{"compound": "PbZnSe₂", "space_group": "P4/mmm", "method": "TASK", "near-Fermi-level density of states (DOS, window half-width ≈ 0.2 eV) [states/eV per atom]": 0.279}
{"compound": "lead(II) sulfide", "space_group": "R3m", "method": "DFT-r2SCAN", "conduction-band effective mass [m₀]": 0.91, "experiment": "PbS (Fm-3m): electron mass = 0.16 m_e (300 K, n-type, 1-17e17 cm-3, apparent Faraday mass assuming spherical energy surfaces, Faraday rotation)"}
{"compound": "C₁₄H₁₂Ag₂F₆N₄O₄", "space_group": "P1̄", "method": "r²SCAN+D3(BJ)", "calculated electronic band gap [eV]": 3.03}
{"compound": "C₃HClTe₃", "space_group": "P2₁/c", "method": "evGW0@r²SCAN", "calculated minimum direct band gap [eV]": 2.046}
{"compound": "8H-zinc sulphide", "space_group": "P6₃mc", "system": "(112̄0)-plane biaxial strain: -2.4%", "method": "DFT-r2SCAN", "cell volume per atom [A^3/atom]": 19.0, "experiment": "unstrained ZnS (8-layer polytype, P63mc): volume = 19.71 Å³/atom (diffraction)"}
{"compound": "Ni₂AuZn", "space_group": "I4/mmm", "system": "(001)-plane biaxial strain: -1.5%", "method": "DFT-PBEsol", "calculated electronic band gap [eV]": 0.00}
{"compound": "UCu₂Si₂", "space_group": "P4/nmm", "method": "mBEEF", "magnetic moment per atom [μB per atom]": 0.48, "experiment": "UCu2Si2 (I4/mmm): saturation moment per atom = 0.35 μB (single crystal, 2 K, magnetisation)"}
{"compound": "WFe2Zn", "space_group": "P4/mmm", "method": "PET-OMat-S (machine-learned potential)", "remark": "doubtful: it relaxed to a cell whose proportions differ from the given one's by over 8%", "lowest optical phonon frequency at Γ (imaginary shown as negative) [cm-1]": 94.56}
{"compound": "RhCu₄Al₅", "space_group": "C2/m", "system": "(010)-plane biaxial strain: +1.5%", "method": "DFT-PBEsol", "cell volume per atom [A^3/atom]": 14.1}
{"compound": "Mg2PbZn2Te5", "space_group": "I-4m2", "method": "DFT-HSE06", "cell volume per atom [A^3/atom]": 34.2}
{"compound": "ordered Hf₀.₇₅Zr₀.₂₅Sb₀.₅As₀.₅", "space_group": "P3̄m1", "system": "P3̄m1 ordered phase, 5% dissimilar pairs", "method": "optPBE-vdW", "near-Fermi-level density of states (DOS, window half-width ≈ 0.4 eV) [states/eV per atom]": 0.293}
{"compound": "NiPd2Fe", "space_group": "P4/mmm", "system": "+1% biaxial strain in the (001) plane", "method": "DFT-r2SCAN", "magnetic moment per atom [μB per atom]": 1.21}
{"compound": "AlBN₂", "space_group": "P3m1", "system": "(0001)-plane biaxial strain: +1.5%", "method": "GW (G0W0@PBE)", "calculated electronic band gap [eV]": 5.77}
{"compound": "LiAlSnPbO₆", "space_group": "R3", "method": "DFT-PBEsol", "cell volume per atom [A^3/atom]": 11.2}
{"compound": "In3GaPSb3", "space_group": "Pm", "method": "DFT-r2SCAN", "formation energy [eV/atom]": -0.24}
{"compound": "RuPt₂PdSi₄", "space_group": "Pm", "method": "DFT-r2SCAN", "cell volume per atom [A^3/atom]": 14.7}
{"compound": "SnCl2", "space_group": "Pnma", "system": "on the lattice of SnBr2", "method": "DFT-HSE06", "calculated electronic band gap [eV]": 3.67, "experiment": "unstrained SnCl2 (Pnma): band gap = 3.9 eV"}
{"compound": "Cs₂PuO₂F₄", "space_group": "C2/m", "method": "PBEsol+SOC", "largest local spin magnetic moment μ_spin [μB]": 1.883, "maximum absolute site-resolved orbital moment m_orb [μB]": 1.728}
{"compound": "tungsten phosphide", "space_group": "P6₃/mmc", "method": "DFT-PBEsol", "near-Fermi-level density of states (DOS, window half-width ≈ 0.2 eV) [states/eV per atom]": 0.740}
{"compound": "ordered NbReS₃.₅Te₀.₅", "space_group": "Pm", "method": "r²SCAN+D3(BJ)", "G_Hill [GPa]": 36.70, "Hill-averaged Young's modulus [GPa]": 89.82, "isotropic Poisson ratio (VRH)": 0.224}
{"compound": "Rb₂MoOCl₅", "space_group": "I4mm", "system": "(110)-plane biaxial strain: +2%", "method": "DFT-HSE06", "largest local spin magnetic moment μ_spin [μB]": 0.388}
{"compound": "W4GaTe4Se4", "space_group": "F-43m", "method": "MS1", "near-Fermi-level density of states (DOS, window half-width ≈ 0.4 eV) [states/eV per atom]": 0.610}
{"compound": "C₁₀H₁₀Cl₂HgN₆O₂", "space_group": "P1̄", "system": "at a pressure of 6 GPa", "method": "SCAN+rVV10", "conduction-band effective mass [m₀]": 4.14}
{"compound": "SbAlB₂P₄", "space_group": "P3m1", "system": "at the lattice parameters of GaAlB₂P₄", "method": "DFT-r2SCAN", "calculated electronic band gap [eV]": 0.00}
{"compound": "KAuCdS2", "space_group": "P2/c", "system": "on the lattice of KAuCdSe2", "method": "DFT-r2SCAN", "Debye temperature from elastic wave velocities [K]": 130.3}
{"compound": "ZrMnTe₄", "space_group": "P3̄m1", "system": "at the lattice parameters of TiMnTe₄", "method": "PBEsol+DMFT", "calculated electronic band gap [eV]": 0.00}
{"compound": "Mn₆ZnGeN₂", "space_group": "P4/mmm", "method": "DFT-PBEsol", "cell volume per atom [A^3/atom]": 10.3}
{"compound": "carbon dioxide", "space_group": "Cmce", "system": "at a pressure of 4 GPa", "method": "r²SCAN+D3(BJ)", "unit-cell edge length a [Å]": 4.928, "lattice parameter b [Å]": 4.481, "c-axis length [Å]": 6.172, "density ρ [g/cm³]": 2.145, "mean NN distance [Å]": 1.158, "experiment": "CO2 (solid, Pa-3) at ambient pressure: density = 1.565 g/cm³ (193 K)"}
{"compound": "Ti₅NbNi₆", "space_group": "Immm", "method": "DFT-PBEsol", "Debye temperature from elastic wave velocities [K]": 357.7}
{"compound": "PdPt₆", "space_group": "C2/m", "method": "EAM (force field)", "B_0 [GPa]": 282}
{"compound": "cinnabar (mercuric sulfide)", "space_group": "P3₂21", "system": "+1.5% shear deformation between [11̄00] and [112̄0]", "method": "vdW-DF", "conduction-band effective mass [m₀]": 0.44, "experiment": "unstrained HgS (β, F-43m): electron mass = 0.028 m_e"}
{"compound": "C₁₀H₁₀Cl₆IN₂P", "space_group": "C2/m", "method": "HSE06+D3(BJ)", "calculated electronic band gap [eV]": 3.17}